First-principles data

compound; symmetry; system; expt.; functional; remark; result
silicon(IV) oxide; C2/c; -; SiO2 (α-quartz, P3121): band gap = 8.9 eV; HSE06@PBE; -; "calculated maximum gap around the Fermi energy 7.628 eV; calculated occupied-unoccupied gap 7.628 eV"
nickel; -; point defect Zn_Ni, sublattice concentration 1/27; -; PBEsol; -; substitutional energy -0.45 eV
Cr2WP3; P-6m2; point defect P_Cr^0, 24-atom supercell, elemental reference states; -; r²SCAN; doubtful: it includes the strain energy of another functional's geometry; ΔEf 3.70 eV
(100) NiGdSi surface; P4/nmm; 6.0 Å thick film; -; PBEsol; -; work function 3.23 eV
indium monoantimonide; -; -; formation enthalpy = -30.7 kJ/mol (ZnS type, 298 K); LDA; -; heat of formation -0.08 eV per atom
Ni3CoSi4; Pm; -; -; PBE; -; DOS within ~0.4 eV of EF 0.290 states/eV per atom
aluminium; -; -; volume = 16.60 Å³/atom (diffraction); PBE; -; volume per atom 16.5 Å3/atom
(010) FeB-type lanthanum monosilicide surface; -; 4.0 Å thick film; bulk LaSi (Pnma): band gap = 0 eV (metallic, no gap); r²SCAN; -; calculated energy gap 0.41 eV
(110) ordered PbTe0.5S0.5 surface; P4/mmm; 12.6 Å thick film; -; PBE; -; "average nearest-neighbor distance 2.913 Å; slab thickness between the outermost nuclei 10.18 Å; shortest nearest-neighbor distance 2.702 Å"
ordered Ge0.2Si0.8C; P3m1; point defect Al_Ge, sublattice concentration 1/4; -; PBEsol; -; "unit-cell parameter a 3.102 Å; c-axis lattice parameter 12.77 Å; average bond length at the dopant site (4 nearest neighbors) 1.971 Å; ΔV/V (per-atom volumes) 0.016 %"
(110) ordered Hf0.5Zr0.5C surface; P4/mmm; 9.3 Å thick film; -; PBEsol; -; work function 4.10 eV
Ge5SiAsP5; Cm; 2D slab, 3-layer-thick film; -; r2SCAN+D3(BJ); doubtful; VBM depth below vacuum 5.39 eV
LiBGeO4; I-4; (100) surface, 6.8 Å film; -; PBE; doubtful: it includes the strain energy of another functional's geometry; surface formation energy 1.30 J m⁻²
Sn2Mo2Se7S; Pm; -; -; r2SCAN+rVV10; -; DOS within ~0.4 eV of EF 0.289 states/eV per atom
InBP2; R3m; -; -; PBEsol; -; "unit-cell parameter a 3.629 Å; c-axis lattice parameter 18.80 Å"
hafnium(IV) sulfide; -; 2D slab; -; HSE06@PBE; -; VBM depth below vacuum 6.96 eV
Sn2Si4C3Ge3; Pmm2; -; -; PBEsol; -; "unit-cell parameter a 3.624 Å; cell length b 11.12 Å; c-axis lattice parameter 5.084 Å"
(110) BiPd2SrP surface; I4mm; 8.9 Å thick film; -; PBEsol; doubtful: the cells may differ in a second way, such as a distortion that only some of them made, so their differences needn't come from the stated change; DOS within ~0.2 eV of EF 0.351 states/eV per atom
(11-20) GaBN2 surface; P3m1; 4.3 Å thick film; -; PBEsol; -; surface formation energy 1.20 J m⁻²
Au4In4SnSb3; Amm2; -; -; SCAN; -; DOS within ~0.4 eV of EF 0.357 states/eV per atom
PtNi5; Cmmm; (100) surface, 5.4 Å film; -; PBE; -; work function 4.97 eV
ScSbSe2Te; R3m; -; -; LDA; -; average electron effective mass 0.55 m_e
Cd12S9TeSe2; P31m; -; -; r²SCAN; -; average electron effective mass 0.13 m_e
In4As2PSb; I-4; -; -; GFN1-xTB (tight binding); -; "highest Γ-point phonon frequency of the simulation cell 317.3 cm-1; ΔE_mix vs. I-42m In4P3Sb and I-42m In4As3Sb -8.929 meV atom⁻¹"
Sn2GeSeTe2; P3m1; -; -; optB88-vdW; -; "calculated maximum gap around the Fermi energy 0.550 eV; calculated occupied-unoccupied gap 0.550 eV"
rock-salt indium mononitride; Fm-3m; -; InN (P63mc): volume = 15.39 Å³/atom (diffraction); PBE; -; volume per atom 13.0 Å3/atom
ordered Sn0.25Si0.75C; R3m; -; -; PBE; -; "unit-cell parameter a 3.221 Å; c-axis lattice parameter 31.75 Å"
HfZrO4; I41/a; (110) surface, 3.6 Å film; -; r²SCAN; -; calculated Eg^dir 4.276 eV
(101) In2Ni surface; I4/mcm; 8.4 Å thick film; -; PBE; -; surface formation energy 0.67 J m⁻²
NbTa2P3; P-62m; -; -; PBEsol; -; heat of formation -1.05 eV per atom
GeSi2; C2/m; -; -; MS2; -; calculated Eg^dir 1.451 eV
H5P3O10; P-1; -; -; LDA; -; volume per atom 8.7 Å3/atom